DFT results

Task: estimate the DFT-PBEsol result for rhombohedral Sb (space group R-3m).
Answer: volume per atom 29.9 Å^3/atom
Experimentally, it has a volume of 30.21 Å³/atom (299 K, diffraction).

Q: What does DFT-PBEsol give for ordered Zn0.5Cd0.5Te (space group Fdd2, #43)?
A: The volume per atom is 30.9 Å^3/atom.

Q: What does PET-MAD-S 1.6 (machine-learned potential) give for CaAgAs (space group P-62m, #189)?
A: The volume per atom is 21.3 Å^3/atom.
Experimentally, CaAgAs (P-62m) has a volume of 21.32 Å³/atom (diffraction).

Q: What does DFT-PBE give for ilmenite-type LiNbO3 (space group R-3, #148)?
A: The volume per atom is 11.5 Å^3/atom.
Measurements on it find a volume of 11.26 Å³/atom (diffraction).

Task: estimate the DFT-PBE result for ordered YRe2Si0.5Ge0.5C (space group Amm2, #38).
Answer: volume per atom 16.0 Å^3/atom

Task: estimate the MACE-MPA-0 (machine-learned potential) result for NbWTi2O8 (space group Immm).
Answer: volume per atom 11.6 Å^3/atom

Task: estimate the DFT-PBEsol result for FeCoPtNi (space group Pmm2, #25).
Answer: volume per atom 11.9 Å^3/atom

Task: estimate the PET-OMat-S (machine-learned potential) result for ordered Sc0.6Al0.4N (space group I4/mmm, #139).
Answer: volume per atom 10.5 Å^3/atom

Q: What does DFT-PBEsol give for Be3Y2As4 (space group P-6m2, #187)?
A: The volume per atom is 21.2 Å^3/atom.

Task: estimate the DFT-PBEsol result for B4Al4P6SbAs (space group Imm2, #44).
Answer: volume per atom 16.8 Å^3/atom

Q: What does PET-OMat-S (machine-learned potential) give for Fe2ZrSi2 (space group I4/mmm, #139)?
A: The volume per atom is 13.8 Å^3/atom.

Q: What does PET-OMat-S+D3(BJ) (machine-learned potential) give for ordered In0.5Ga0.5Se0.5Te0.5 (space group R3m, #160)?
A: The volume per atom is 29.4 Å^3/atom.

Q: What does rigid-ion Morse (force field) give for ordered Sn0.25Si0.75O2 (space group Immm, #71)?
A: The volume per atom is 9.3 Å^3/atom.

Task: estimate the DFT-PBEsol result for In2Ga3As3N2 (space group C2).
Answer: volume per atom 19.2 Å^3/atom

Q: What does PET-OMAD-S (machine-learned potential) give for HfZrN2 (space group Pmmn)?
A: The volume per atom is 11.5 Å^3/atom.

Task: estimate the DFT-PBE result for NdMn6Si3Ge3 (space group P3m1, #156).
Answer: volume per atom 14.1 Å^3/atom

Task: estimate the DFT-PBEsol result for TaNbO5 (space group Pmn21, #31).
Answer: volume per atom 13.8 Å^3/atom

Q: What does DFT-PBE give for GaAlN2 (space group Pmn21)?
A: The volume per atom is 11.2 Å^3/atom.

Task: estimate the PET-OMat-S (machine-learned potential) result for SnSi3 (space group P3m1).
Answer: volume per atom 23.9 Å^3/atom

Q: What does PET-OMAD-S (machine-learned potential) give for PbSnSSe (space group R3m, #160)?
A: The volume per atom is 26.0 Å^3/atom.

Q: What does SevenNet-l3i5+D3(BJ) (machine-learned potential) give for BiSbTe3 (space group R3m)?
A: The volume per atom is 32.5 Å^3/atom.

Q: What does SevenNet-l3i5 (machine-learned potential) give for Lu2Zr2O7 pyrochlore?
A: The volume per atom is 13.0 Å^3/atom.

Q: What does DFT (r2SCAN) give for CeZr3O8 (space group Pm-3m, #221)?
A: The volume per atom is 11.6 Å^3/atom.

Task: estimate the PET-OMat-S+D3(BJ) (machine-learned potential) result for TlAlPAs (space group P3m1, #156).
Answer: volume per atom 24.8 Å^3/atom

Task: estimate the PBE+D3(BJ) result for NbOSe (space group P63mc, #186).
Answer: volume per atom 16.5 Å^3/atom

Task: estimate the DFT-PBE result for MgZnSnO4 (space group Imma, #74).
Answer: volume per atom 11.8 Å^3/atom

Q: What does DFT-PBE give for K2H6SnO6 (space group R-3)?
A: The volume per atom is 11.0 Å^3/atom.
As measured, K2H6SnO6 (R-3) has a volume of 10.55 Å³/atom (diffraction).

Q: What does DFT-PBEsol give for chalcopyrite CuInSe2?
A: The volume per atom is 24.1 Å^3/atom.
In the lab, it shows a volume of 24.26 Å³/atom (diffraction).

Task: estimate the AM05 result for TaNbW12 (space group Cmmm).
Answer: volume per atom 15.7 Å^3/atom

Q: What does DFT-PBE give for LaCeB4C4 (space group P4/m, #83)?
A: The volume per atom is 11.2 Å^3/atom.

Q: What does DFT (LDA) give for ordered In0.5Ga0.5As0.5Sb0.5 (space group P3m1, #156)?
A: The volume per atom is 27.6 Å^3/atom.

Task: estimate the GFN1-xTB (tight binding) result for SiC (space group Imm2).
Answer: volume per atom 12.1 Å^3/atom
In experiments on SiC (27-layer polytype, R3m), the volume is 10.34 Å³/atom (diffraction).